First-principles data

## Ti (space group Im-3m)
DFT-PBE results
volume per atom: 17 Å^3/atom
measured: volume 17.68 Å³/atom (298 K, diffraction)

## Ca2GeO4 (dicalcium germanate) (space group #186)
MACE-MPA-0 (machine-learned potential) results
volume per atom: 15 Å^3/atom
measured: Ca2GeO4 (Pnma): volume 14.46 Å³/atom (295 K, diffraction)

## Sc3LaN (space group #221)
rSCAN results
volume per atom: 20 Å^3/atom

## IrCu (space group P-6m2), +1.5% biaxial strain in the (0001) plane
DFT-PBEsol results
volume per atom: 13 Å^3/atom

## Mo (molybdenum) (space group #229)
DFT (LDA) results
volume per atom: 15 Å^3/atom
measured: volume 15.59 Å³/atom (diffraction)

## MgMn4O8 (space group #166)
SevenNet-l3i5 (machine-learned potential) results
volume per atom: 12 Å^3/atom

## LiPd7 (space group #225)
GFN1-xTB (tight binding) results
volume per atom: 15 Å^3/atom

## GeSiO4 (space group #173), at 6 GPa
DFT-PBEsol results
volume per atom: 15 Å^3/atom

## cubic strontium difluoride, -1.5% biaxial strain in the (001) plane
PET-OMat-S+D3(BJ) (machine-learned potential) results
volume per atom: 16 Å^3/atom
measured: unstrained SrF2 (Fm-3m): volume 16.26 Å³/atom (diffraction)

## Tl3AsS3 (space group R3m), at 1 GPa
DFT-PBE results
volume per atom: 28 Å^3/atom
measured: Tl3AsS3 (R3m) at ambient pressure: volume 26.41 Å³/atom (diffraction)

## FeCoNi (space group P3m1), -3% uniaxial strain along [0001]
MEAM (force field) results
volume per atom: 11 Å^3/atom

## Co2PtNiGe8 (space group #12)
DFT-PBEsol results
volume per atom: 16 Å^3/atom

## MoCr2 (space group #227)
DFT-PBE results
volume per atom: 13 Å^3/atom

## Hf2Zr2TiN5 (space group R-3m)
DFT-PBEsol results
volume per atom: 11 Å^3/atom

## Li2TiF6 (space group P42/mnm), -4.5% biaxial strain in the (001) plane
DFT-PBEsol results
volume per atom: 10 Å^3/atom
measured: unstrained Li2TiF6 (P42/mnm): volume 10.64 Å³/atom (diffraction)

## FeB-type YPt, +1.2% uniaxial strain along [001]
DFT-PBEsol results
volume per atom: 21 Å^3/atom

## CuGa5Se8 (space group P-42m), -2.4% uniaxial strain along [110]
DFT-PBEsol results
volume per atom: 23 Å^3/atom

## BaPbZr2O6 (space group Cm)
DFT (r2SCAN) results
volume per atom: 15 Å^3/atom

## LuBiAl2O6 (space group #123), at 7.5 GPa
DFT-PBE results
volume per atom: 10 Å^3/atom

## chalcopyrite silver indium disulfide, -3% biaxial strain in the (110) plane
DFT (r2SCAN) results
volume per atom: 24 Å^3/atom
measured: unstrained AgInS2 (I-42d): volume 24.16 Å³/atom (diffraction)

## zinc-blende GaAs (space group F-43m), -1.5% biaxial strain in the (001) plane
Tersoff (force field) results
volume per atom: 22 Å^3/atom
measured: unstrained GaAs (F-43m): volume 22.59 Å³/atom (diffraction)

## RuCo2NiSi8 (space group R3m)
MACE-MPA-0 (machine-learned potential) results
volume per atom: 14 Å^3/atom

## LaPt3Ga2 (space group #191), +1% biaxial strain in the (0001) plane
MACE-MPA-0 (machine-learned potential) results
volume per atom: 19 Å^3/atom

## PdMg (space group #123)
DFT (r2SCAN) results
volume per atom: 16 Å^3/atom
measured: PdMg (Pm-3m): volume 15.78 Å³/atom (diffraction)